Task: estimate the rev-vdW-DF2 result for MgLi₄ (C2/m) ((001)-plane biaxial strain: +3%).
Answer: mean atomic volume 21.5 A^3/atom

Task: estimate the AM05 result for Ba2ZrTiO6 (Fm-3m) (-1.5% uniaxial strain along [110]).
Answer: direction-averaged hole mass mh (harmonic mean) 1.162 m_0, elastic strain energy 2.593 meV/atom and uniaxial normal stress (compression negative) -4.084 GPa

Q: What does MACE-MPA-0 (machine-learned potential) give for LiSbTe₂ (P3̄m1) (uniaxial strain ε = -3% along [0001])?
A: The mean atomic volume is 28.4 A^3/atom.

Task: estimate the PET-OMat-S (machine-learned potential) result for SnSi₂Ge₃ (I4̄m2).
Answer: frequency of the lowest Γ-point optical mode (negative values denote imaginary frequencies) 61.83 cm^-1

Q: What does DFT-PBE give for O3-sodium cobalt oxide (R3̄m) (remark: without LO-TO splitting)?
A: The maximum zone-center phonon frequency (no LO-TO splitting) is 557 cm^-1.
In experiments on it, the highest zone-centre phonon is 586.4 cm⁻¹ (alpha, three-layer hexagonal cell, powder, 300 K, Raman).

Task: estimate the MACE-MPA-0 (machine-learned potential) result for Ti₃SnPb₂O₉ (P4/mmm).
Answer: mean atomic volume 12.5 A^3/atom

Q: What does DFT-PBE give for Sn₄CuAg₁₁ (Pmm2) ((001)-plane biaxial strain: +1.2%)?
A: The cell length a is 4.852 Å, the lattice constant b is 6.133 Å, the length of lattice vector c is 10.34 Å, the D_calc is 9.305 g/cc, the mean nearest-neighbour distance is 2.952 Å and the shortest Sn nearest-neighbour distance is 2.931 Å.

Q: What does r2SCAN+rVV10 give for SbFeO3 (R3c) (remark: not the ground state; doubtful: it includes the strain energy of another functional's geometry)?
A: The E_f is -1.49 eV atom⁻¹.

Task: estimate the MS2 result for fluorite-type nickel disilicide.
Answer: D(E) averaged from about 0.2 eV below to about 0.2 eV above EF 0.296 states/eV per atom and average vF 6.311 10⁵ m/s

Q: What does DFT-PBEsol give for CaCd2P2 (P-3m1) (-1% biaxial strain in the (0001) plane)?
A: The strain perpendicular to the (0001) plane is 0.715 %.

Q: What does HSE06@PBE give for Al2Zr2O7 (C2/m)?
A: The calculated VBM–CBM gap is 5.54 eV.

Task: estimate the DFT-PBE result for CuInO2 (P3m1) (at 4 GPa).
Answer: D(E) averaged from about 0.2 eV below to about 0.2 eV above EF 0.429 states/eV per atom and average vF 1.944 10⁵ m/s

Task: estimate the DFT-PBEsol result for AlGa₇P₈ (P3m1) ((0001)-plane biaxial strain: -2%).
Answer: direction-averaged hole mass mh (harmonic mean) 0.289 m_0, elastic strain energy 10.84 meV/atom and average of the two in-plane principal stresses (tension taken as positive) -4.291 GPa

Q: What does DFT-PBEsol give for AlGaO₃ (R32)?
A: The cell length a is 4.894 Å, the length of lattice vector c is 13.23 Å, the D_calc is 5.254 g/cc and the mean nearest-neighbour distance is 1.897 Å.

Q: What does DFT-PBE give for Bi₂Zn₃ (Pn3̄m)?
A: The calculated VBM–CBM gap is 0.00 eV.

Task: estimate the DFT-PBE result for Ni21B6Sb2 (Fm-3m).
Answer: mean atomic volume 10.2 A^3/atom
Experiment gives it a volume of 10.22 Å³/atom (diffraction).

Q: What does PBE+U give for Ni₃Gd₂Tb₂ (P3̄)?
A: The cell length a is 11.57 Å and the length of lattice vector c is 3.992 Å.

Q: What does DFT-PBEsol give for AgZrTeSe (R3m) (pressure: 2 GPa)?
A: The calculated VBM–CBM gap is 0.00 eV.

Task: estimate the DFT-PBE result for Pt3Ag3SnSb (Pmm2).
Answer: calculated VBM–CBM gap 0.00 eV

Q: What does DFT-PBE give for CoFe₂Mn (R3̄m) (remark: doubtful)?
A: The E_f is 0.08 eV atom⁻¹.

Task: estimate the revPBE+D3(BJ) result for SD-Li₂PNO₂.
Answer: mean atomic volume 9.4 A^3/atom

Q: What does CHGNet 0.3.0 (machine-learned potential) give for Mn3SeO6 (R-3)?
A: The GH is 39.56 GPa, the isotropic Young's modulus in the Voigt–Reuss–Hill (VRH) scheme is 107.5 GPa, the single-crystal elastic constant C11 is 188.7 GPa, the single-crystal elastic constant C12 is 101.1 GPa, the single-crystal elastic constant C13 is 101.5 GPa and the single-crystal elastic constant C33 is 160.0 GPa.

Task: estimate the SevenNet-0+D3(BJ) (machine-learned potential) result for half-Heusler titanium nickel tin.
Answer: E_f -0.58 eV atom⁻¹

Q: What does MACE-MPA-0 (machine-learned potential) give for ZnCa₃O₄ (R3̄m) (remark: without LO-TO splitting)?
A: The maximum zone-center phonon frequency (no LO-TO splitting) is 536 cm^-1.